Simulation summary

HSE06, on the structure from r2SCAN, of the electrons alone, at long wavelengths gives Li2CN2 [P63/mmc, #194] a refractive index n (HSE06) of 1.666 and a Δn (HSE06) of 0.440.
DFT-HSE06 gives BeMgCl4 [Cmcm, #63] a computed energy band gap of 5.90 eV.
r2SCAN+rVV10 gives RbSbCl6 [C2/c, #15] a volume per atom of 27.3 Å³/atom.
r2SCAN+rVV10, from the optical spectrum predicts that Cu4Li3S4 [P2/m, #10] has a Drude plasma energy ħω_p of 2.17 eV.
r2SCAN+rVV10 predicts that GaTeI [Pnnm, #58] (gap: own, wavelength: 2000, thickness: 500) has a computed absorption onset relative to the band gap of 0.16 eV, a computed Kane parameter Ep for the transition across the lowest direct bandgap of 0.00 eV, a spread of the absorption onset energy E_onset between polarisations of 0.26 eV, an abs. coeff. (2000 nm) of 0.00 per μm, a maximum theoretical power conversion efficiency (PCE) of a solar absorber layer 500 nm thick of 20.4 % and a n(2000 nm) of 2.76.
DFT-HSE06 predicts that CaOHBr [C2/m, #12] has a computed energy band gap of 5.96 eV.
r2SCAN+rVV10 predicts that CuMg2 [Fddd, #70] has a computed energy band gap of 0.00 eV. When it is measured, the band gap is 0 eV (metallic, no gap).
r2SCAN+D4 predicts that RhSe3 [C2/m] has a heat of formation of -0.33 eV per atom.
a learned potential, harmonic, on a structure that the potential relaxed and DFT didn't predicts that Na3PO4 [Pbcm, #57] has a MLIP-predicted frequency of the softest cell-doubling mode (negative for an unstable mode) of -31 cm-1.
a calculation of effective masses (r2SCAN on HSE06's structure, without spin-orbit coupling) predicts that rutile TiO2 has a ⟨mh*⟩ of 2.16 m_e, an electron density-of-states effective mass of 2.508 m_e, an electron effective mass in the lightest direction of 0.95 m_e, a largest principal value of the conduction-band effective mass tensor of 1.14 m_e, a vertical energy gap from the conduction band edge to the next band up of 0.35 eV and a hole DOS mass of 2.405 m_e. Experimentally, TiO2 (anatase, I41/amd) has a hole mass of 0.8 m_e and an electron mass of 1 m_e (smallest effective mass, slightly oxygen-deficient).
r2SCAN+rVV10 gives SrKAs [P4/nmm, #129] a heat of formation of -0.92 eV per atom.
DFT-PBE gives Tl2YCa [Fm-3m, #225] a heat of formation of -0.39 eV per atom.
DFT-r2SCAN gives Ir2NbB2 [Cc, #9] a heat of formation of -0.54 eV per atom.
DFT-r2SCAN predicts that Au4Sc [P21/m, #11] has a heat of formation of -0.56 eV per atom. Experimentally, Au4Sc (I4/m) has a formation enthalpy of -286.5 kJ/mol (high-temperature direct synthesis calorimetry).
DFT-r2SCAN predicts that Re2MgSr4O12 [R-3m, #166] has a volume per atom of 12.5 Å³/atom.
DFT-r2SCAN gives KIn2Sn2 [I4/mmm] a mass density of 5.29 g/cm³, an energy above the lowest-energy combination of other phases of 23 meV atom⁻¹, a cohesive energy of 2.65 eV per atom and an electronic density of states at the Fermi level N(EF) of 0.24 per eV per atom.
DFT-PBEsol predicts that Sn2CuLi2 [I41/amd, #141] has a bulk resistivity at room temperature of 11.3 μΩ-cm.
r2SCAN, at 0 K, by one route predicts that ZnAgLuS3 [R3m, #160] has a spontaneous polarisation of 5.1 μC/cm2.
a learned potential, which relaxed it where DFT didn't gives CoNiBeB [F-43m] a volume from machine-learning force field relaxation without DFT refinement of 7.99 Å³/atom, a formation energy (MLIP relaxation, no DFT) of -0.281 eV per atom and a MLIP E_hull (MLIP-relaxed structure) of 130 meV atom⁻¹.
HSE06+D3 predicts that ZrLiCl4 [P2/m, #10] has a volume per atom of 21.7 Å³/atom.
DFT-r2SCAN gives RhCa2H6 [Fm-3m, #225] a mean linear thermal expansion coefficient at 300 K within the full quasi-harmonic approximation (r2SCAN) of 19.2 ×10⁻⁶ K⁻¹ and a percentage of the positive CTE contribution offset by negative-Grüneisen modes at 300 K (r2SCAN) of 0.0 %.
DFT-r2SCAN gives AlLuO3 [P63/mmc, #194] a static dielectric constant κ of 14.3. Experiment gives AlLuO3 (orthorhombic, Pnma) a static permittivity of 12 (film, accumulation capacitance).
r2SCAN+rVV10 gives Na6H2TeS [I-42m, #121] a mass density of 2.60 g/cm³ and a cohesive energy of 2.51 eV per atom.
Boltzmann equation in r2SCAN+rVV10 predicts that antifluorite Li2Se [Fm-3m, #225] (temperature: 300, grain: 50) has a BTE-calculated mean phonon thermal conductivity κph at 300 K using the r²SCAN functional of 12.31 W/m-K, a minimum over directions of the lattice thermal conductivity κl at 300 K from r2SCAN Boltzmann transport of 12.31 W/m-K, a max/min LTC anisotropy at 300 K (DFT-r2SCAN + BTE) of 1.00, a ⟨Γ/ω⟩ (phonon BTE, r2SCAN, 300 K) of 1.6 %, a r2SCAN BTE coherent share of κ_lat at 300 K of 2 % and a lattice thermal conductivity at 300 K for a grain size of 50 nm (dispersion-corrected r2SCAN) of 6.6 W/m-K.